Compound & Symmetry & System & lab value & Theory & Theoretical bandgap energy [eV] \\
\hline
(010)-oriented AlAs$_3$Ga$_2$ surface & Imm2, no. 44 & film thickness 12.2 Å & - & DFT-PBE & 1.0 \\
(101)-oriented In$_2$Ni surface & I4/mcm, no. 140 & film thickness 8.4 Å & - & DFT-PBEsol & 0.0 \\
Sb$_2$Se$_2$Te & R$\bar{3}$m, no. 166 & isolated sheet, 2 monolayers & - & PBE+D3(BJ) & 0.4 \\
AgGeNaS$_3$ & P2$_1$, no. 4 & - & - & DFT-PBE & 1.3 \\
ordered Sc$_{0.5}$Al$_{0.5}$N & P4/mmm, no. 123 & - & - & GLLB-SC & 2.3 \\
Ag$_3$LiO$_2$ & R$\bar{3}$m, no. 166 & - & - & DFT-PBEsol & 1.0 \\
(010)-oriented AsGaInP surface & Cm, no. 8 & film thickness 8.1 Å & - & HSE06@PBE & 1.8 \\
InGaAlBSb4 & Cm & (010) surface, 4.3 Å film & - & DFT (LDA) & 1.1 \\
Ga$_2$MgN$_4$Sn & Pm, no. 6 & - & - & HSE06@PBE & 2.2 \\
(10$\bar{1}$0)-oriented trigonal lithium hexafluorozirconate surface & - & film thickness 17.2 Å & - & LAK & 7.5 \\
TaWGe2Si2 & Amm2 & (010) surface, 7.0 Å film & - & DFT-PBE & 0.0 \\
Si & Ia-3 & - & band gap 0.03 eV (BC8, direct) & RPBE & 0.0 \\
(100)-oriented Ge$_3$Si$_2$Sn surface & I$\bar{4}$m2, no. 119 & H-terminated 6.1 Å slab & - & HSE06@PBE & 1.7 \\
As2S3 & P21/c & sheet, 2 layers & bulk As2S3 (monoclinic, P21/c): band gap 2.5 eV & HSE06@PBE & 2.6 \\
(10$\bar{1}$0)-oriented ordered Ge$_{0.75}$Si$_{0.25}$ surface & P6$_3$mc, no. 186 & H-terminated 6.9 Å slab & - & DFT-PBEsol & 1.0 \\
(010)-oriented Al$_2$InO$_6$Sc surface & P2$_1$/c, no. 14 & film thickness 5.1 Å & - & DFT-HSE06 & 3.7 \\
As$_2$CdSrZn & P3m1, no. 156 & - & - & HSE06@PBE & 0.8 \\
CuPt-ordered Ga$_{0.5}$Al$_{0.5}$As & - & - & - & DFT (LDA) & 0.5 \\
copper(II) selenide (CuSe) & P6$_3$/mmc, no. 194 & (10$\bar{1}$0) facet, film thickness 6.7 Å & - & DFT (LDA) & 0.0 \\
WReS$_2$Se$_2$ & Pm & - & - & PBE+D3(BJ) & 0.0 \\
ordered GeS$_{0.5}$Se$_{0.5}$ & P2$_1$/m, no. 11 & isolated sheet, 4 monolayers & bulk GeS0.5Se0.5 (alloy, Pnma): band gap 1.38 eV (polarised absorption and photoreflectance) & HSE06@PBE & 1.6 \\
ZnCdSe2 & R3m & - & ZnCdSe2 (alloy, F-43m): band gap 2.1 eV (experimental value quoted from Adachi's 2009 compilation) & HSE06@PBE & 1.6 \\
GaInSeTe & P2/m, no. 10 & - & - & TPSS & 0.0 \\
YScInN3 & I4mm & - & - & DFT-PBEsol & 0.6 \\
B2 TiZn & Pm-3m & (110) surface, 13.2 Å film & - & SCAN & 0.0 \\
(11$\bar{2}$0)-oriented ordered Cs$_{0.5}$Rb$_{0.5}$H surface & R$\bar{3}$m, no. 166 & film thickness 10.7 Å & - & DFT-HSE06 & 2.8 \\
AsO$_4$P & Pnma, no. 62 & - & - & DFT (LDA) & 4.8 \\
Zn6SSe5 & Cm & (010) surface, 12.1 Å film & - & GLLB-SC & 3.0 \\
CdH$_4$MgO$_4$ & C2/m, no. 12 & isolated sheet, 1-layer-thick film & - & PBE+D3(BJ) & 2.5 \\
O$_6$Si$_2$Zr & C222, no. 21 & - & - & DFT-r2SCAN & 5.6 \\
(010)-oriented ordered AlP$_{0.25}$As$_{0.75}$ surface & Cm, no. 8 & film thickness 9.9 Å & - & DFT-r2SCAN & 2.0 \\
TiVCo2Si2 & Pmn21 & (100) surface, 7.2 Å film & - & DFT-r2SCAN & 0.0 \\